Simulation summary

Task: estimate the r2SCAN result for La3GaO6 (space group Cmc21).
Answer: static permittivity 17

Task: estimate the r²SCAN+rVV10 result for the (1 0 0) face of Sc2SiSe (space group I41/amd).
Answer: work function 4.2 eV

When CaF2 (Fm-3m) is measured, the electronic permittivity is 2.05 (fluorite, 300 K, FT-IR reflectivity and transmittance with Lorentz fit).
Q: What does HSE06, on the structure from r²SCAN give for CaF2 (space group Fm-3m)?
A: The electronic permittivity in HSE06 is 2.12.

Q: What does r2SCAN give for Ca3VO6 (space group Cmc21) (remark: without LO-TO splitting)?
A: The top optical phonon is 865 cm-1.

Task: estimate the Boltzmann equation in r²SCAN, with Cd's mass set to 300 result for CdAl4O7 (space group C2/c) (temperature: 300, mass of: Cd, mass: 300.0).
Answer: mean lattice thermal conductivity at 300 K by the Boltzmann equation in r2SCAN, with one element's mass changed 7.78 W/(m K), mean lattice thermal conductivity with one isotope of each element at 300 K by the Boltzmann equation in r2SCAN, with one element's mass changed 7.87 W/(m K), mean width of the phonons, as a share of their frequency, at 300 K by the Boltzmann equation in r2SCAN, with one element's mass changed 1.22 %, share of the lattice thermal conductivity that is tunnelling between modes at 300 K by the Boltzmann equation in r2SCAN, with one element's mass changed 7.14 %, share of the heat-carrying phonons' scattering that is by four-phonon collisions at 300 K by the Boltzmann equation in r2SCAN, with one element's mass changed 5.5 % and free path beyond which half of the heat is carried at 300 K by the Boltzmann equation in r2SCAN, with one element's mass changed 75.7 nm

Task: estimate the r2SCAN result for La6IrO12 (space group R-3).
Answer: shear modulus 52 GPa and Young's modulus 138 GPa

Q: What does r2SCAN give for Ti2ON2 (space group P1)?
A: The static permittivity is 50.

Task: estimate the r²SCAN+rVV10 result for Mg6GaGe2 (space group P-62m).
Answer: volume 20 Å³/atom

Task: estimate the Boltzmann equation in r²SCAN result for AlSiO3 (space group P-31m).
Answer: share of the lattice thermal conductivity that is tunnelling between modes at 300 K by the Boltzmann equation in r2SCAN 1.00 %, ratio of the best direction's lattice thermal conductivity to the worst's at 300 K by the Boltzmann equation in r2SCAN 2.17, lattice thermal conductivity in its worst direction at 300 K by the Boltzmann equation in r2SCAN 43.12 W/(m K), mean width of the phonons, as a share of their frequency, in r2SCAN at 300 K 0.5 % and mean lattice thermal conductivity in r2SCAN at 300 K 76.76 W/(m K)

Task: estimate the r2SCAN result for the (1 2 1) face of Mo5GaC2 (space group Immm).
Answer: work function 4.4 eV

Q: What does r2SCAN give for CuMn2O6 (space group P-31m)?
A: The shear modulus is 79 GPa and the Young's modulus is 208 GPa.

Task: estimate the r2SCAN result for CsLaZnTe3 (space group Cmcm).
Answer: lattice thermal conductivity in its best direction at 300 K by the Boltzmann equation in r2SCAN 1.15 W/(m K)

Task: estimate the G0W0 from r²SCAN result for Sc2PdGe (space group Fm-3m).
Answer: lifetime of electrons at 2 eV by G0W0 3.3 fs, inelastic mean free path of electrons at 2 eV by G0W0 1.2 nm, inelastic mean free path of electrons at 5 eV by G0W0 0.4 nm, lifetime of holes at 2 eV by G0W0 4.9 fs and inelastic mean free path of holes at 2 eV by G0W0 3.7 nm

Task: estimate the r2SCAN result for NaZnAl (space group Imma).
Answer: shear modulus 33 GPa and Young's modulus 80 GPa

Experimentally, GeSe (Pnma) has a band gap of 1.2 eV (optical).
Task: estimate the HSE06 with spin-orbit coupling result for α-GeSe (space group Pnma).
Answer: calculated band gap 1.3 eV

Q: What does r2SCAN give for K2GeSi6O15 (space group P-1)?
A: The shear modulus is 46 GPa and the Young's modulus is 115 GPa.

Q: What does r2SCAN give for BaCo2Ge2 (space group I4/mmm)?
A: The volume is 20 Å³/atom.

Q: What does r2SCAN give for chalcopyrite MgSnAs2?
A: The electronic permittivity by r2SCAN is 9.72.

Q: What does r2SCAN give for the (3 3 1) face of Ti3Mn (space group Fm-3m)?
A: The surface energy is 2.0 J/m2.

Task: estimate the PET-OMAD, anharmonic (SCPH), on a structure that the potential relaxed and DFT didn't result for CuAu2AsO4 (space group P1) (temperature: 300).
Answer: lowest static frequency in the superlattice at 300 K by SCPH in a learned potential -16 cm⁻¹, static frequency of the softest mode that doubles the cell at 300 K by SCPH in a learned potential -16 cm⁻¹, static frequency of the lowest optical mode at Γ, if it's polar, at 300 K by SCPH in a learned potential 49 cm⁻¹, anharmonicity σ, with zero-point motion, at 300 K by SCPH in a learned potential 0.338 and anharmonicity σ, without zero-point motion, at 300 K by SCPH in a learned potential 0.36

Task: estimate the r2SCAN result for MgSnN2 (space group Pna21).
Answer: static permittivity 10

Q: What does r²SCAN, for the best-conducting or the mean polarisation give for alpha-MoSi2 (space group I4/mmm)?
A: The photon energy at which transitions between bands give an ε2 of 1 for the best-conducting or the mean polarisation is 0.78 eV.

Q: What does HSE06 give for La2Si3O9 (space group P63/m)?
A: The calculated least direct gap is 6.32 eV.

Task: estimate the Meep, on r²SCAN result for Sr3ZnO (space group Pm-3m).
Answer: wire-grid extinction ratio at 248 nm 10.9 dB and wire-grid transmittance at 248 nm 37 %

Q: What does AMSET without the carriers' screening of phonons (r²SCAN's bands fitted to HSE06's, with spin-orbit coupling) give for K3SbSe3 (space group P213)?
A: The share of polar phonons in the pure crystal's scattering of holes at 600 K is 96 %, the ratio of the best axis's peak power factor with holes at 600 K by AMSET to the worst axis's at that doping is 1.0, the peak power factor with holes at 600 K by AMSET along the best axis is 0.6 μW/(cm K²), the conductivity with 10¹⁹ holes per cm³ at 600 K by AMSET is 0.00 S/cm and the mobility with 10¹⁹ holes per cm³ at 600 K by AMSET is 0.0 cm²/(V s).

Task: estimate the Boltzmann equation in r²SCAN result for indium monosulfide (InS) (space group Pnnm).
Answer: share of the lattice thermal conductivity that is tunnelling between modes at 300 K by the Boltzmann equation in r2SCAN 1.31 %, ratio of the lattice thermal conductivity in r2SCAN at 300 K in the best direction to that in the worst 2.86, lattice thermal conductivity in r2SCAN at 300 K in the worst direction 3.08 W/(m K), mean width of the phonons, as a share of their frequency, in r2SCAN at 300 K 1.7 % and mean lattice thermal conductivity at 300 K by the Boltzmann equation in r2SCAN 6.12 W/(m K)

Task: estimate the r2SCAN result for the (01-15) surface of beta-MoB2 (space group R-3m).
Answer: surface energy 2.9 J/m2

Task: estimate the r2SCAN result for CsCl-type ruthenium monosilicide (space group Pm-3m).
Answer: phonon-limited resistivity at 300 K along the best direction in r2SCAN, with any correction for spin-orbit coupling 4.55 μΩ cm

Task: estimate the r²SCAN+rVV10 result for the (110) surface of Sc3AgO (space group I4/mcm).
Answer: surface energy 1.7 J/m2

Task: estimate the r2SCAN result for the (0 2 1) face of BaLa2O4 (space group Cmce).
Answer: surface energy 0.5 J/m2

Task: estimate the HSE06 result for Zn3Se2S (space group Cc).
Answer: calculated band gap 2.7 eV

Task: estimate the r²SCAN+U result for ScV2O6 (space group P21/c).
Answer: calculated band gap 0.5 eV